{"compound": "Ba3InSe4Br", "space_group": "Fmmm", "method": "PBEsol", "theoretical largest gap near EF [eV]": 2.119, "theoretical HOMO-LUMO gap [eV]": 2.119}
{"compound": "tetragonal strontium orthostannate", "space_group": "P4_2/ncm, No. 138", "system": "Hf atom occupying a Sn lattice site, substituted fraction x = 1/4", "method": "r2SCAN", "theoretical largest gap near EF [eV]": 3.824, "theoretical HOMO-LUMO gap [eV]": 3.824, "experimental value": "undoped Sr2SnO4 (Cmce): optical gap 4.6 eV (roughly, at an unstated temperature, by optical absorption)"}
{"compound": "monoclinic Hf4SSe7", "space_group": "Pm, No. 6", "system": "Ta atom occupying a Hf lattice site (site 3 of 4), substituted fraction x = 1/8", "method": "HISS", "remark": "doubtful: the moment doesn't fit the electron count, so bands are partly filled on this k-mesh", "theoretical largest gap near EF [eV]": 0.819, "theoretical HOMO-LUMO gap [eV]": 0.000, "net spin magnetization integrated over the cell [Bohr magnetons]": 0.501, "maximum local spin moment [Bohr magnetons]": 0.221}
{"compound": "rhombohedral magnesium cadmium zinc telluride (MgCd2Zn4Te7)", "space_group": "R3m, No. 160", "method": "HSE06", "theoretical largest gap near EF [eV]": 1.747, "theoretical HOMO-LUMO gap [eV]": 1.747}
{"compound": "monoclinic AsCsH2", "space_group": "Cm, No. 8", "method": "TPSSh", "theoretical largest gap near EF [eV]": 2.625, "theoretical HOMO-LUMO gap [eV]": 2.625}
{"compound": "In2Ga4P5As", "space_group": "P3m1", "system": "Pb substituting for Ga (site 2 of 4), 25% Pb", "method": "revPBE0", "theoretical largest gap near EF [eV]": 0.498, "theoretical HOMO-LUMO gap [eV]": 0.000}
{"compound": "hexagonal GaO3Y", "space_group": "P6_3cm, No. 185", "method": "r²SCAN+rVV10", "theoretical largest gap near EF [eV]": 3.674, "theoretical HOMO-LUMO gap [eV]": 3.674}
{"compound": "orthorhombic iron tetrachloride", "space_group": "Cmmm, No. 65", "system": "neutral Cl vacancy (2-fold site), simulation box of 40 atoms", "method": "HSE06", "remark": "doubtful", "theoretical largest gap near EF [eV]": 0.470}